Simulation summary

Calculations on a (001)-oriented surface of YLa₄Se₅ in I4/m (6.0 Å film) with r²SCAN yield a surface energy of 0.5 J/m².

With OFR2, we obtain for the (100) surface of CaZnGa3 in I4mm (8.3 Å film) (remark: doubtful: it includes the strain energy of another functional's geometry) a surface energy of 1.0 J/m².

Calculations on Ta substituting for Mo in wolframite-type MgMoO4 in P2/c (1 in 4) with SOGGA yield a calculated widest gap near the Fermi level of 2.594 eV and a calculated gap between filled and empty levels of 0.000 eV. Experimentally, MgMoO4 (C2/m) has an optical gap of 4.97 eV (the energy at which the edge's Urbach tails converge, from 100 to 500 K, by optical absorption, on a single crystal).

Calculations on Sn₂Si₅C in I4̄ with DFT-LDA yield a hole mass (harmonic mean over directions) of 0.273 m_e.

With r²SCAN, we obtain for LaNi4Ge2 in I4/mcm a volume of 15 Å³ per atom.

With r2SCAN+D3(BJ)+SOC, we obtain for a free-standing 2D crystal of HgTeCl in P1̄ (3 layers) a calculated smallest direct gap of 1.146 eV.

With DFT-LDA, we obtain for Al on the Ge site (site 2 of 3) in TiGe₃O₈ in Pmmm (1 in 9) (remark: doubtful: it includes the strain energy of another functional's geometry) a substitution energy of -2.0 eV.

Calculations on neutral Ni on the Pt site (next to 6 Ni and 6 Pt) in Ni₃Pt₄Co in C2/m (24-atom cell, from the pure elements) with r2SCAN+rVV10 (remark: doubtful: it includes the strain energy of another functional's geometry) yield a formation energy of 0.4 eV.

With r2SCAN+SOC, we obtain for Sc₃LuC₂F₄ in Cm (remark: doubtful: it includes the strain energy of another functional's geometry) a formation energy of -2.7 eV per atom.

Calculations on ZnNiPr in P6̄2m with HSE12s (remark: doubtful: it relaxed to a cell whose proportions differ from the given one's by over 8%) yield a density of states within about 0.4 eV of the Fermi level of 0.555 states/eV per atom, a spin polarisation near the Fermi level of 2.30 % and a largest spin moment on one atom of 2.056 μB.

With r²SCAN, we obtain for Mg3ZnSi2O8 in P-3m1 a calculated widest gap near the Fermi level of 4.846 eV and a calculated gap between filled and empty levels of 4.846 eV.

With HSE, we obtain for neutral In on the Pd site (site 3 of 3) in InPd₄Ca₂Sb₃ in P4̄m2 (30-atom cell, from the pure elements) (remark: doubtful: it includes the strain energy of another functional's geometry) a formation energy of 1.7 eV.

Calculations on La4Co2Zn3 in P2/m with PBEsol+DMFT yield a calculated band gap of 0.0 eV.

With GGA-PBEsol, we obtain for a (100)-oriented surface of HgCd₄SSe₄ in Imm2 (4.3 Å film) a surface energy of 0.3 J/m².

Calculations on the (110) surface of WMo3 in Fm-3m (4.4 Å film) with r²SCAN yield a mean distance to the nearest neighbour of 2.551 Å, a distance between the film's outermost nuclei of 2.062 Å and a shortest distance between two atoms of 2.549 Å.

With r²SCAN, we obtain for Al on the Ni site in NiRhLaSi₂ in I4̄m2 (1 in 5) a substitution energy of 0.2 eV.

Calculations on Te on the Se site (site 1 of 2) in epsilon-InSe in P6̄m2 (1 in 16) with PBE0 yield a calculated widest gap near the Fermi level of 1.779 eV and a calculated gap between filled and empty levels of 1.779 eV. In experiments on undoped InSe (P-6m2), the band gap is 1.31 eV (4 K, near-band-edge photoluminescence peak).

Calculations on a (11-20) film of Y2PtAs2 (about 8 Å thick (on the ordered crystal's own axes)) with HSE (remark: doubtful: this k-mesh is coarse for a metal) yield an electron affinity of 3.6 eV.

With rev-vdW-DF2, we obtain for ScSb3Se4Te2 in Cm a formation energy of -0.6 eV per atom.

Calculations on Cu₂GeSTe₂ in Cm with GGA-PBEsol yield a volume of 23 Å³ per atom.

With r²SCAN, we obtain for a neutral Ni-site vacancy in Al₃CuNi in P3m1 (30-atom cell) a density of states within about 0.4 eV of the Fermi level of 0.205 states/eV per atom.

Calculations on Al substituting for Zn in ZnMn2Te4 in I41/amd (1 in 4) with GGA-PBEsol yield a density of states within about 0.4 eV of the Fermi level of 0.645 states/eV per atom, a spin polarisation near the Fermi level of 0.58 %, a net spin moment of the cell of 30.71 μB and a largest spin moment on one atom of 3.746 μB.

Calculations on a slab cut parallel to the (101̄0) plane of Ga₃Co₂RhZr₃ (about 12 Å thick (on the ordered crystal's own axes)) with r²SCAN yield a density of states within about 0.2 eV of the Fermi level of 0.683 states/eV per atom.

Calculations on Pb substituting for Al (site 2 of 3) in GaAl5P6 in R3 (1 in 20) with DD-RSH-CAM yield a calculated widest gap near the Fermi level of 1.178 eV, a net spin moment of the cell of 1 μB and a largest spin moment on one atom of 0.110 μB.